Simulation summary

With RPBE, we obtain for Cs2W3O9(TeO3) (P63, no. 173) (remark: it relaxed far from the starting structure) a high-frequency dielectric constant ε∞ of 3.94. Calculations on RuSe2 (Pa-3, no. 205) with B3LYP yield an a of 6.055 Å. Experiment gives it a = 5.933 Å (pyrite). With optB86b-vdW, we obtain for BaMnF4 (Cmc21) a G (polycrystalline average) of 21.1 GPa, a polycrystalline Young's modulus E of 56.0 GPa, a polycrystalline Poisson's ratio ν of 0.329, an elastic constant C11 of 135 GPa, an elastic constant C12 of 41.8 GPa and an elastic constant C13 of 58.1 GPa. With SCAN, we obtain for hcp Lu a volume of 28.2 A^3/atom. Experiment gives it a volume of 29.50 Å³/atom (diffraction). With BEEF-vdW, we obtain for delafossite CuFeO2 (remark: in its own antiferromagnetic order) a total magnetic moment per atom of 0.00 Bohr magnetons per atom. As measured, CuFeO2 (R-3m) has a saturation moment per atom of 1.25 μB (delafossite, rhombohedral, powder, in a saturating field, 8 K, pulsed-field magnetization). Calculations on A15 V3Ga (Pm-3n) with OFR2 yield a volume of 13.3 A^3/atom. With revPBE+D3, we obtain for cyanospinel K2Zn(CN)4 an incompressibility of 15 GPa. With DFT (LDA), we obtain for rhombohedral Bi2Se3 an a of 4.103 Å and a lattice constant c of 27.970 Å. Experiment gives it a = 4.138, c = 28.64 Å (tetradymite type, hexagonal axes). Calculations on GdScO3 (Pnma, no. 62) with B3LYP yield a calculated bandgap energy of 6.34 eV. With BEEF-vdW, we obtain for MnNi (P4/mmm, no. 123) a Mn spin moment of 3.31 μB and a Ni spin moment of 0.00 μB. Experimentally, MnNi (tetragonal, P4/mmm) has an ordered moment of 4 μB (for Mn, 0 K). With SCAN, we obtain for Pb2MnO4 (P-421c, no. 114) (remark: in its own antiferromagnetic order) a total magnetic moment per atom of 0.00 Bohr magnetons per atom. Calculations on beta-K2SO4-type Tl2SeO4 with DFT-PBEsol (remark: it relaxed far from the starting structure) yield a G (polycrystalline average) of 7.95 GPa, a polycrystalline Young's modulus E of 21.8 GPa, a polycrystalline Poisson's ratio ν of 0.369, an elastic constant C11 of 40.0 GPa, an elastic constant C12 of 18.4 GPa and an elastic constant C13 of 21.4 GPa. With DFT-PBE, we obtain for LuCd4O(BO3)3 (Cm, no. 8) a volume of 12.2 A^3/atom. In experiments on it, the volume is 11.77 Å³/atom (293 K, diffraction). Calculations on Zr2SnC MAX phase with revPBE+D3 yield a ΔEf of -0.89 eV/atom. Calculations on Be4B (P4/nmm) with DFT (LDA) yield an a of 3.302 Å and a lattice constant c of 6.893 Å. Experiment gives Be4B (P4/nmm) a = 3.365, c = 7.05 Å (tetragonal). With DFT-r2SCAN, we obtain for CaGeO3 perovskite (Pnma, no. 62) an elastic constant C33 of 348 GPa, an elastic constant C44 of 134 GPa and an elastic constant C66 of 150 GPa.